## palmierite-type Sr3V2O8
DFT-r2SCAN results
electron effective mass m*: 2.19 m0

## In5PSb4 in R3m, No. 160, uniaxial [0001] strain of -2.25%
PET-OMAD-S (machine-learned potential) results
energy difference ΔE with respect to the unstrained lattice: 3.778 meV/atom
uniaxial stress (+ tensile, − compressive): -1.582 GPa

## L12 Ni3Mn in Pm-3m, No. 221
DFT-PBEsol results
E_form: -0.09 eV per atom

## cubic Laves phase HfFe2, lattice fixed to that of LuFe2
DFT-PBEsol results
near-Fermi-level density of states (DOS, window half-width ≈ 0.2 eV): 0.702 states/eV per atom
spin polarization around the Fermi energy: -1.87 %
maximum site-projected spin moment: 1.885 μ_B

## Si2GeO6 in C222, No. 21, (100) in-plane biaxial strain of +3%
rigid-ion Morse (force field) results
energy difference ΔE with respect to the unstrained lattice: 16.14 meV/atom
average in-plane normal stress (+ tensile, − compressive): 5.801 GPa

## IrNi3SiGe3 in Pm, No. 6
optB86b-vdW results
remark: doubtful: it includes the strain energy of another functional's geometry
E_form: -0.38 eV per atom

## Li6SiMoO8 in Pm, No. 6
DFT-PBE results
calculated band gap: 2.67 eV

## silver gold sulfide (AgAuS) in Cmcm, No. 63
DFT-PBE results
remark: doubtful: it relaxed to a cell whose proportions differ from the given one's by over 8%
reciprocal of the direction-averaged inverse hole effective mass: 0.223 m0

## Ba2TiSnO6 in P4/mmm
DFT-HSE06 results
calculated minimum direct band gap: 4.477 eV

## HfZr2TiSi4 in Pm
DFT-PBEsol results
near-Fermi-level density of states (DOS, window half-width ≈ 0.2 eV): 0.267 states/eV per atom

## hafnium tungsten nitride (HfWN2) in P-6m2, No. 187
DFT-PBEsol results
E_form: -1.00 eV per atom

## hafnium zirconium oxide (HfZrO4) in Pmmn, No. 59
GLLB-SC results
remark: doubtful
reciprocal of the direction-averaged inverse hole effective mass: 1.621 m0

## WSeTe in P-6m2
PET-MAD-S 1.6+D3(BJ) (machine-learned potential) results
E_form: -0.33 eV per atom

## samarium manganese silicide (SmMn2Si2) in I4/mmm, No. 139, under biaxial strain of -3% in the (001) plane, other dimensions fixed
DFT (LDA) results
near-Fermi-level density of states (DOS, window half-width ≈ 0.2 eV): 2.340 states/eV per atom
spin polarization around the Fermi energy: 81.01 %
maximum site-projected spin moment: 5.359 μ_B

## Sc2ZnPb intermetallic in P4/mmm, No. 123
SevenNet-l3i5 (machine-learned potential) results
lowest ω_opt(Γ) (< 0 if imaginary): 74.00 cm-1

## lithium bismuth oxide (LiBiO2) in I4_1/amd, No. 141
SevenNet-0+D3(BJ) (machine-learned potential) results
E_form: -1.51 eV per atom

## Se in P3_121, No. 152, (0001) in-plane biaxial strain of +1.5%
PBEsol+D3(BJ) results
remark: without LO-TO splitting
highest-frequency Γ mode without LO–TO splitting: 202 cm-1
experiment: unstrained Se (P3221): highest zone-centre phonon 237 cm⁻¹ (Raman-active A1 mode)

## HfCrAlC in P63mc, on the lattice of TiCrAlC
DFT-PBE results
net spin moment: 0.12 μ_B/atom

## hexagonal MoP, (0001) in-plane biaxial strain of -2.4%
DFT-PBEsol results
lowest ω_opt(Γ) (< 0 if imaginary): 418.3 cm-1

## HgFI in P-4m2
HSE06@PBE results
calculated band gap: 1.42 eV

## zinc oxide (Zn3O4) in Fd-3m, No. 227, lattice fixed to that of Ni3O4
DFT-PBEsol results
average nearest-neighbor distance ⟨dNN⟩: 1.868 angstrom
average Zn-site bond length (first coordination sphere): 1.919 angstrom

## zirconium titanium oxide (ZrTiO4) in I-4m2, No. 119, (001) in-plane biaxial strain of -3%
DFT (LDA) results
energy difference ΔE with respect to the unstrained lattice: 19.88 meV/atom
average in-plane normal stress (+ tensile, − compressive): -8.256 GPa

## LuLaTe6, sheet, +1.2% biaxial strain in its plane
DFT-PBEsol results
average nearest-neighbor distance ⟨dNN⟩: 3.124 angstrom
thickness d from the bottommost to the topmost atom: 9.079 angstrom
d_min(Te–first shell): 3.082 angstrom
longest Te bond length in the first coordination shell: 3.358 angstrom

## In6Ga2Te7S in Amm2, -1% uniaxial strain along [100]
PET-OMat-S (machine-learned potential) results
energy difference ΔE with respect to the unstrained lattice: 0.454 meV/atom
uniaxial stress (+ tensile, − compressive): -0.457 GPa